Simulation summary

In the lab, Al0.5In0.5P (alloy, F-43m) shows a smallest direct gap of 2.61 eV (film, 6e+17 carriers per cm³, p-type cladding layer in laser structure, photoreflectance).
Q: What does vdW-DF2 give for InAlP₂ (I4̄2d)?
A: The theoretical band-gap energy is 1.22 eV.

When Si (Fd-3m) is measured, the bulk modulus is 97.8 GPa.
Q: What does r2SCAN+D4 give for Si?
A: The bulk elastic modulus is 98 GPa.